First-principles data

Q: What does LDA give for In2SSe2 in P-3m1 (+2% biaxial strain in the (0001) plane, other dimensions held)?
A: The ΔE vs. the undeformed cell is 7.943 meV/atom and the mean in-plane stress σ∥ (positive = tensile) is 2.592 GPa.

Task: estimate the WC result for wurtzite CdTe.
Answer: average volume per atom 33.8 Å3/atom
As measured, CdTe (F-43m) has a volume of 34.01 Å³/atom (diffraction).

Q: What does RPBE give for SnZrO3 in P4mm, #99?
A: The electron effective mass m* is 0.36 mₑ.

Q: What does PBE+D3(BJ) give for Na2Sb2O3Se in Imm2 (remark: doubtful: the cell isn't fully relaxed)?
A: The ΔEf is -1.00 eV/atom.

Task: estimate the revPBE result for CuPt-type InGaP2 (on the lattice of InAlP2).
Answer: electron effective mass m* 0.10 mₑ
In experiments on InGaP2 (partially ordered, R3m), the electron mass is 0.08 m_e (film, from linear shift of interface free-electron to acceptor line in GaAs/InGaP2 heterostructure, magneto-photoluminescence).

Task: estimate the MACE-MPA-0 (machine-learned potential) result for YGaAl2N4 in Pmmm, #47.
Answer: ΔEf -0.84 eV/atom

Q: What does PET-MAD-S 1.6 (machine-learned potential) give for rocksalt ZrN (+1.5% biaxial strain in the (001) plane) (remark: without LO-TO splitting)?
A: The highest Γ-point phonon frequency is 485 cm-1.

Q: What does GGA-PBEsol give for K2Na2OCl2 in I4/mmm?
A: The electron effective mass m* is 0.44 mₑ.

Q: What does HSE06@PBE give for Al4SbP3 in P-43m, #215?
A: The calculated lowest direct bandgap is 1.221 eV.

Q: What does rev-vdW-DF2 give for Na4H3F in Pm-3m, #221 (+1% uniaxial strain along [110]) (remark: doubtful)?
A: The mh* (harmonic average over directions) is 1.485 mₑ.

Task: estimate the GGA-PBEsol result for InGaPSb in R3m, #160 (+1.5% uniaxial strain along [11-20]).
Answer: average volume per atom 27.2 Å3/atom

Task: estimate the GGA-PBEsol result for RbNaMg2F6 in P4/mmm.
Answer: calculated VBM–CBM gap 6.54 eV

Task: estimate the PET-OMAD-S (machine-learned potential) result for 1T-TiSe2 in P-3m1 (remark: doubtful: it includes the strain energy of another functional's geometry).
Answer: ΔEf -1.14 eV/atom

Task: estimate the GGA-PBEsol result for CaAu2ZrS4 in Pc.
Answer: mean bond length between the Au site and its 5 nearest neighbours 2.745 angstrom

Task: estimate the GFN1-xTB (tight binding) result for B3N2P in P63/mmc, #194 (remark: doubtful: it relaxed to a cell whose proportions differ from the given one's by over 8%; without LO-TO splitting).
Answer: highest Γ-point phonon frequency 1623 cm-1

Task: estimate the HSE06@PBE result for BaCdAs2O7 in P-1, #2 (+3% biaxial strain in the (001) plane, other dimensions held).
Answer: calculated lowest direct bandgap 4.315 eV

Q: What does AM05 give for BaPbTi2O6 in Pmm2, #25 (-3% biaxial strain in the (100) plane) (remark: doubtful: it relaxed to a cell whose proportions differ from the given one's by over 8%)?
A: The mh* (harmonic average over directions) is 1.244 mₑ, the ΔE vs. the undeformed cell is 15.16 meV/atom and the mean in-plane stress σ∥ (positive = tensile) is -6.651 GPa.

Q: What does PET-OMat-S (machine-learned potential) give for CdMnSe2 in C2/m (-1% biaxial strain in the (010) plane)?
A: The ΔE vs. the undeformed cell is 1.247 meV/atom and the mean in-plane stress σ∥ (positive = tensile) is -0.916 GPa.

Q: What does vdW-DF give for Pb8Sb4OH2 in I4/mmm?
A: The N(E) within ~0.4 eV of EF is 0.287 states/eV per atom.

Q: What does MACE-MPA-0 (machine-learned potential) give for HfTiSi2 in P21/m, #11 (+3% biaxial strain in the (100) plane)?
A: The average volume per atom is 16.7 Å3/atom.

Q: What does MACE-MPA-0 (machine-learned potential) give for Pb2HfTiO6 in P4/mmm, #123 (remark: without LO-TO splitting)?
A: The highest Γ-point phonon frequency is 718 cm-1.

Task: estimate the GGA-PBE result for Sc7GaN8 in R-3m, #166.
Answer: D_calc 4.556 g/cm3, nearest-neighbor distance averaged over all atoms 2.241 angstrom, unit cell dimension a 3.183 angstrom, c-axis lattice parameter 61.88 angstrom and mean bond length between the Ga site and its 6 nearest neighbours 2.192 angstrom

Task: estimate the GGA-PBEsol result for PbSb2O6 in P-31m (remark: without LO-TO splitting).
Answer: highest Γ-point phonon frequency 640 cm-1

Q: What does MACE-MPA-0 (machine-learned potential) give for SnSi2Ge3 in P3m1?
A: The average volume per atom is 24.2 Å3/atom.

Q: What does r²SCAN give for LiPt4Au2Cd in Pmmm (+2.4% biaxial strain in the (001) plane)?
A: The N(E) within ~0.2 eV of EF is 0.431 states/eV per atom.

Task: estimate the Vashishta (force field) result for α-cristobalite SiO2 in P41212 (-0.5% uniaxial strain along [001]).
Answer: ΔE vs. the undeformed cell 0.037 meV/atom and stress along the uniaxial loading direction (positive for tension) -0.169 GPa

Task: estimate the GGA-PBE result for TaNbO4 in P21/c, #14 (-0.5% biaxial strain in the (010) plane).
Answer: N(E) within ~0.4 eV of EF 0.442 states/eV per atom, ΔE vs. the undeformed cell 0.547 meV/atom and mean in-plane stress σ∥ (positive = tensile) -1.245 GPa

Task: estimate the HSE result for an atomically thin sheet of As2SeS2 (-1% biaxial strain in its plane).
Answer: calculated lowest direct bandgap 3.148 eV

Q: What does PET-OMAD-S (machine-learned potential) give for SnSi4Ge5 in Cm, #8?
A: The θD from elastic constants is 346.6 K.

Q: What does r²SCAN give for Gd3CeO4 in Amm2, #38 (at 5 GPa)?
A: The Fermi-level density of states is 0.414 states/eV per atom, the spin polarization ratio near the Fermi energy is 61.53 % and the largest atomic spin magnetic moment is 7.010 Bohr magnetons.

Q: What does HSE06@PBE give for an atomically thin sheet of CdCaCl4?
A: The electron affinity is 3.65 eV.

Task: estimate the r2SCAN+rVV10 result for Fe2PtNiB2 in Fmm2, #42.
Answer: N(E) within ~0.2 eV of EF 0.487 states/eV per atom, spin polarization ratio near the Fermi energy -47.76 % and largest atomic spin magnetic moment 2.616 Bohr magnetons